Calculated properties

| Formula | Space group | Case | Method | Remark | Result | lab value |
|---|---|---|---|---|---|---|
| SbSBr | Pnma | - | PBE0 | - | theoretical VBM–CBM gap 3.1 eV | optical gap 2.22 eV (optical absorption) |
| orthorhombic OsB2 | Pmmn | - | AM05 | - | K<sub>0</sub> 335 GPa | bulk modulus 365 GPa |
| CdCl2-type NiCl<sub>2</sub> | R-3m | - | RPBE | it relaxed far from the starting structure | ΔH<sub>f</sub> -0.6 eV per atom | formation enthalpy -305.6 kJ/mol (298 K) |
| Cs<sub>2</sub>PdSe<sub>8</sub> | I4<sub>1</sub>/acd | - | SCAN | - | ΔH<sub>f</sub> -0.6 eV per atom | - |
| bixbyite In<sub>2</sub>O<sub>3</sub> | - | - | PET-MAD, Reuss's bound at 300 K, on a structure that the potential relaxed and DFT didn't | - | K<sub>0</sub> 157 GPa | bulk modulus 194.24 GPa (cubic) |
| chalcopyrite-type ZnGeP<sub>2</sub> | - | - | PBE0 | - | K<sub>0</sub> 84 GPa | bulk modulus 79 GPa (energy-dispersive x-ray diffraction in a diamond anvil cell) |
| alpha-B<sub>6</sub>O | - | - | BLYP | - | K<sub>0</sub> 219 GPa | bulk modulus 243 GPa (polycrystal, 99% dense, pulse-echo ultrasound) |
| La<sub>3</sub>LuSe<sub>6</sub> | Pnnm | - | vdW-DF3-opt2 | - | atomic volume 27 Å3/atom | volume 26.68 Å³/atom (193 K, diffraction) |
| NbFeSb | F-43m | - | r2SCANh | - | atomic volume 17 Å3/atom | - |
| wurtzite CdSe | - | - | HSE06 | - | high-frequency dielectric constant 5.98 | electronic permittivity 5.8 (optical dielectric constant) |
| CuB2O4 | I-42d | on the r2SCAN+D4 structure | HSE06 | on the structure from r²SCAN+D4, of the electrons alone, at long wavelengths | refraction index 1.77; birefringence Δn 0.0236 | refractive index 1.75 (at 589 nm), size of the birefringence 0.0031 (at 800 nm, 293 K, static birefringence at the 1.55 eV probe energy) |
| Nd<sub>4</sub>InSbS<sub>9</sub> | P4<sub>3</sub>2<sub>1</sub>2 | - | PBE0 | 4f levels left out | theoretical VBM–CBM gap 3.8 eV | Nd4InSbS9 (tetragonal): band gap 2.12 eV |
| triclinic CuWO<sub>4</sub> | - | - | MS2 | - | elastic stiffness coefficient c<sub>33</sub> 187 GPa; elastic stiffness coefficient c<sub>44</sub> 75.1 GPa; elastic stiffness coefficient c<sub>66</sub> 74.0 GPa | - |
| Pt<sub>2</sub>Si | I4/mmm | - | r2SCAN+rVV10 | - | atomic volume 15 Å3/atom | volume 15.49 Å³/atom (diffraction) |
| Cs<sub>2</sub>Cd<sub>3</sub>Te<sub>4</sub> | Ibam | - | rVV10 | - | ΔH<sub>f</sub> -0.7 eV per atom | - |
| NaInO<sub>2</sub> | R-3m | - | PBE0 | - | theoretical direct band gap 4.39 eV | band gap 3.9 eV (powder) |